First-principles data

Within DFT-PBEsol, InB₃N₄ (space group P-43m, No. 215) is found to have a calculated smallest valence-to-conduction band gap at the same k-point of 3.388 eV. zinc-blende BeSe (space group F-43m, No. 216) was studied in DFT-PBE, where its calculated smallest valence-to-conduction band gap at the same k-point equals 4.409 eV. As measured, it has a smallest direct gap of 5.5 eV (zincblende, direct gap at zone centre). B2NAs (space group P-4m2) (+3% uniaxial strain along [110]) was studied in DFT-HSE06, where its calculated smallest valence-to-conduction band gap at the same k-point equals 0.626 eV. Within HSE06@PBE, wurtzite GaN (space group P63mc) (+1.5% biaxial strain in the (0001) plane) is found to have a calculated smallest valence-to-conduction band gap at the same k-point of 2.997 eV. In experiments on unstrained GaN (P63mc), the band gap is 3.4 eV (bulk). Within r²SCAN+D3(BJ), berndtite (SnS₂) (space group P-3m1, No. 164) (external pressure of 1 GPa) is found to have a calculated smallest valence-to-conduction band gap at the same k-point of 2.300 eV. Experiment gives SnS2 (CdI2 type (C6), P-3m1) at ambient pressure a smallest direct gap of 2.88 eV (direct transition, optical absorption). Within WC, cubic SrF₂ (space group Fm-3m, No. 225) (+1.5% (110) biaxial strain, out-of-plane dimension fixed) is found to have a calculated smallest valence-to-conduction band gap at the same k-point of 6.905 eV. Within HSE06@PBE, stishovite (SiO2) (space group P42/mnm) is found to have a calculated smallest valence-to-conduction band gap at the same k-point of 7.657 eV. Experiment gives it an optical gap of 8.75 eV (single crystal, 290 K, optical absorption threshold). NaBiSe2 (space group R-3m) was studied in rSCAN, where its calculated smallest valence-to-conduction band gap at the same k-point equals 1.600 eV.